Computed values

formula  space group  system  method  result  measured
Au6Si2O7  C2/m  -  TASK  mean density of states in a window of roughly ±0.4 eV centred on E_F 0.088 states/eV per atom  -
CoIrNb₂  No. 166  -  OFR2  mean density of states in a window of roughly ±0.4 eV centred on E_F 1.327 states/eV per atom; largest local spin magnetic moment μ_spin 1.479 μB  -
Ga₃InN₃Sb  No. 8  same cell size and shape as InAl₃N₃Sb  DFT-HSE06  mean density of states in a window of roughly ±0.2 eV centred on E_F 0.166 states/eV per atom  -
CaLa₂MnO₆  No. 148  -  DFT-PBEsol  computed band gap E_g 1.80 eV  -
CdFe₅  No. 65  -  DFT-HSE06  average volume per atom 13.8 Å^3/atom  -
anti-B-sesquioxide-type Mg3N2  C2/m  -  DFT-PBEsol  electron effective mass 0.17 m_0  -
Co₈HfMg₃  No. 156  -  MACE-MPA-0 (machine-learned potential)  Hill-averaged shear modulus G_H 58.82 GPa; Hill-averaged Young's modulus 154.4 GPa; C11 223.3 GPa; C12 103.3 GPa; C13 90.88 GPa; C33 220.8 GPa  -
C₆H₅NO₂  No. 2  -  r²SCAN+D3(BJ)  average volume per atom 9.2 Å^3/atom  volume = 9.91 Å³/atom (295 K, diffraction)